Calculated properties

10H-ZnS, +1.5% biaxial strain in the (11-20) plane by DFT-LDA -> volume 19.0 Å³/atom; vs measured: unstrained ZnS (10-layer polytype, P63mc): volume = 19.76 Å³/atom (diffraction)
orthorhombic ordered GeSe0.8Te0.2 (#71) by PET-OMat-S (machine-learned potential) -> volume 23.6 Å³/atom
orthorhombic GeCl2 (#62) by rVV10 (remark: doubtful: it relaxed to a cell whose proportions differ from the given one's by over 8%) -> volume 29.3 Å³/atom
RbAgS (P63/mmc) by vdW-DF3-opt2 -> volume 26.5 Å³/atom